Simulation summary

Zr3Mo2Ga4 (space group P63/mcm) / DFT-r2SCAN / V/N 17.3 Å3/atom
Zn3Be2Te5 (space group C2) / DFT-HSE06 / V/N 26.1 Å3/atom
TaOI2 (space group C2/m) / r2SCAN+rVV10 / V/N 26.9 Å3/atom [experiment: volume = 26.61 Å³/atom (293 K, diffraction)]
ordered AuI0.5Br0.5 (space group Cmme) / r2SCAN+rVV10 / V/N 29.6 Å3/atom
Heusler Ni2MnGe / DFT-r2SCAN / V/N 12.0 Å3/atom
SnNbS2 (space group P-6m2) / DFT-r2SCAN / V/N 22.1 Å3/atom [experiment: SnNbS2 (P63/mmc): volume = 20.78 Å³/atom (diffraction)]
HfSiSe (space group P4/nmm) / DFT-PBE / V/N 18.5 Å3/atom [experiment: volume = 18.27 Å³/atom (diffraction)]
chalcopyrite CuGaS2 / r2SCAN+rVV10 / V/N 18.4 Å3/atom [experiment: volume = 18.75 Å³/atom (diffraction)]
Ti4Re3HgBi (space group I4mm) / r2SCAN+rVV10 / V/N 17.8 Å3/atom
Ag11Sb (space group R-3m) / DFT-r2SCAN / V/N 18.0 Å3/atom
ordered Ga0.25Al0.75AsO4 (space group I-4) / DFT-r2SCAN / V/N 16.3 Å3/atom
IrIn2 (space group Fddd) / DFT-r2SCAN / V/N 20.0 Å3/atom